formula  space group  case  method  remark  calculated smallest direct gap [eV]  experiment
BC2N  P2221  +2% uniaxial strain along [001], other dimensions held  mBJ  -  3.424  -
cubic indium arsenide  F-43m  -3% biaxial strain in the (001) plane, other dimensions held  TASK  -  0.981  unstrained InAs (zinc blende, F-43m): band gap = 0.36 eV
In2Ga2PAs3  Pm  -  DFT-PBEsol  doubtful: the gap is so narrow that the bands may be crossed or inverted  0.082  -
β-germanium nitride  P6₃/m  +1% biaxial strain in the (0001) plane, other dimensions held  HSE06@PBE  -  2.858  -
Al3B5N8  Pmm2  at 1.5 GPa  PBE0@PBE  -  4.963  -
ordered Sn₀.₅Ge₀.₅Te  R-3m  +1% uniaxial strain along [11-20]  DFT (LDA)  doubtful: the gap is so narrow that the bands may be crossed or inverted  0.201  -
anatase TiO2  I41/amd  -  DFT-r2SCAN  -  2.960  smallest direct gap = 3.5 eV (anatase)
CSi₂O₆  C2  -  WC  -  6.616  -
CuTe2Cl  -  sheet, +1.2% biaxial strain in its plane  DFT-PBEsol  -  1.210  -
ordered In₀.₇₅Al₀.₂₅P₀.₂₅As₀.₇₅  Pm  -  DFT-PBE  -  0.393  -
zirconium germanate (ZrGeO₄)  P2₁/m  at 6 GPa  HSE06@PBE  -  5.638  -
Zn2GeSiN4  Pc  +3% biaxial strain in the (010) plane  HSE06@PBE  -  3.690  -
ordered MgS₀.₇₅Te₀.₂₅  Pm  -  PBE0@PBE  -  3.659  -
ordered Ga₀.₂₅Al₀.₇₅P₀.₂₅Sb₀.₂₅As₀.₅  Amm2  +3.6% biaxial strain in the (001) plane  HSE06@PBE  -  1.092  -
magnesium zinc oxide Mg₂Zn₅O₇  R3m  at 16 GPa  DFT-PBEsol  -  1.098  -
Cu2GaAlO4  P-3m1  +3.6% biaxial strain in the (10-10) plane, other dimensions held  B3LYP  -  4.060  -
Cd7ZnS8  P3m1  on the lattice of Cd7ZnSe8  DFT-PBEsol  -  0.789  -
SnSiO4  P21  -  HSE06@PBE  -  4.293  -
indium aluminum gallium nitride In₄AlGaN₆  Cm  -  HSE03  -  1.320  -
Al₄N₃P  P-6m2  -  HSE06@PBE  -  2.287  -
ordered HgCl₀.₅I₀.₅  I4mm  +1% uniaxial strain along [110]  r²SCAN+D3(BJ)  -  2.815  -
CuPt-ordered In₀.₅Ga₀.₅P  R3m  -3.6% biaxial strain in the (10-10) plane  HSE06@PBE  -  1.186  unstrained In0.5Ga0.5P (CuPt-ordered, R3m): band gap = 1.8 eV (298 K, spontaneously ordered sample, approximate value)
In2GaAl3N6  Cm  -2.25% biaxial strain in the (001) plane  HSE06@PBE  -  2.939  -
lanthanum silver zinc arsenide LaAgZnAs₂  P3m1  -  GW (G0W0 from PBE)  -  0.252  -
cesium tetrabromopalladate(II) (Cs₂PdBr₄)  P4/mmm  -  DFT-PBE  -  1.262  -
BiScSb₂Se₂Te₄  -  2D slab, +3% uniaxial strain along a shortest lattice vector  DFT-PBE  -  1.070  -
hafnium oxide (HfO₂)  Pbca  -  DFT-PBEsol  -  4.298  HfO2 (monoclinic, P21/c): smallest direct gap = 5.61 eV (powder, 300 K, diffuse reflectance)
double perovskite cesium sodium lanthanum chloride  -  -  GW (G0W0 from PBE)  -  7.747  -
niobium pentoxide (Nb₂O₅)  P2/m  -  PBE0@PBE  -  4.894  Nb2O5 (orthorhombic, Pbam): band gap = 3.5 eV
cesium oxide (Cs₂O)  R-3m  +3% uniaxial strain along [1-100], other dimensions held  DFT (LDA)  -  0.837  unstrained Cs2O (R-3m): smallest direct gap = 2.2 eV (powder, 4.2 K, optical absorption)
ordered GeS₀.₂₅Se₀.₇₅  Pm  at 2 GPa  DFT (LDA)  -  0.820  -
H2YGaO4  Pm  -2% biaxial strain in the (001) plane  HSEsol  -  5.022  -